Calculations on CsKGeSeS2 [C2/m, #12] with r²SCAN+rVV10 yield an effective hole mass parallel to b of 1.7 m0, an out-of-plane hole effective mass (⊥ ab) of 1.7 m0 and an a-axis hole mass m_h,a of 9.3 m0.

With r2SCAN meta-GGA, we obtain for La6Sn2CO [Fm-3m, #225] an interband imaginary permittivity ε″ at 0.5 eV of 22, an interband imaginary permittivity ε″ at 0.75 eV of 22, an interband imaginary permittivity ε″ at 1 eV of 22, an interband imaginary permittivity ε″ at 1.25 eV of 15, an interband imaginary permittivity ε″ at 1.5 eV of 7.6 and an interband imaginary permittivity ε″ at 2 eV of 15.

Calculations on Hf4ZnGeC2 [P-6m2, #187] with r2SCAN meta-GGA yield a wavelength of the reflectance dip of 700 nm and a dip reflectivity R_dip of 45 %.

Calculations on Sn3(P2O7)2 [P21/c, #14] with r2SCAN meta-GGA yield a d_NN(P–O) of 1.50 Å and a d_NN(Sn–O) of 2.01 Å.

Calculations on NiCu5Al2 [Pbam, #55] with r2SCAN meta-GGA yield an interband imaginary permittivity ε″ at 3 eV of 11 and an interband imaginary permittivity ε″ at 5 eV of 7.3.

Calculations on strontium pyrotantalate [C2/m, #12] with r2SCAN meta-GGA yield a cell volume per atom of 18 Å^3/atom. As measured, Sr2Ta2O7 (Cmc21) has a volume of 13.84 Å³/atom (diffraction).

With r²SCAN+rVV10, we obtain for the 121Sb Mössbauer parameters of TlHg3Sb2Br3 [Pbcm, #57] a δ(Sb) relative to InSb of 0.23 mm/s, a Sb Mössbauer quadrupole coupling constant e²qQ of -6.16 mm/s, a V_zz(Sb) of 14.1 ×10²¹ V/m² and a quadrupole asymmetry parameter for antimony of 0.28.

Calculations on MgNi5P2 [Immm, #71] with r2SCAN meta-GGA yield a heat of formation of -0.5 eV/atom.

With r²SCAN+U, we obtain for Ba2MnHfO6 [Fm-3m, #225] a splitting between the top valence band and the next same-spin band of 0.00 eV.

With r²SCAN+rVV10, we obtain for In12SnBi7 [R-3, #148] a ħω_p of 3.47 eV, a √⟨v_F²⟩ of 5.60 ×10⁵ m/s, an electrical resistivity times electron MFP of 24.5 ×10⁻¹⁶ Ω m², a ħω_p,min of 3.44 eV, a plasma frequency along the direction where it is highest of 3.54 eV and a best-axis ρλ of 23.9 ×10⁻¹⁶ Ω m².

With r²SCAN shifted to the HSE06 gap, we obtain for Na2ZnGe2S6 [Cc, #9] an E_onset (direct absorption, α = 1/μm) of 3.63 eV, a calculated absorption onset relative to the band gap of 0.14 eV, an E_onset (direct absorption, α = 10/μm) of 4.14 eV, an optical absorption coefficient for vertical transitions at a wavelength of 589 nm of 0.00 per μm and an ideal solar cell efficiency η (thickness L = 0.5 μm, direct absorption) of 0.8 %.

With r²SCAN+U+rVV10, we obtain for K6Fe3Br14 [P1, #1] a spin splitting between the valence band edges of 0.77 eV and an absolute difference between majority- and minority-spin CBM energies of 2.05 eV.

With r2SCAN meta-GGA, we obtain for Ti5Sn3P [P63/mcm, #193] a reflectance at 450 nm of 44 %, a reflectance at 550 nm of 43 %, a reflectance at 633 nm of 53 % and a reflectance at 650 nm of 53 %.

Calculations on V2Co3Ru [Cmmm, #65] with r2SCAN meta-GGA yield a d_NN(V–Co) of 2.52 Å and a d_NN(Co–Ru) of 2.54 Å.

With r²SCAN+U, we obtain for CoGa2F9 [C2/m, #12] a C46 of -42.9 GPa.

With r2SCAN meta-GGA, we obtain for Mo5Cr11 [Pm, #6] a N(E_F) of 0.22 per eV per atom.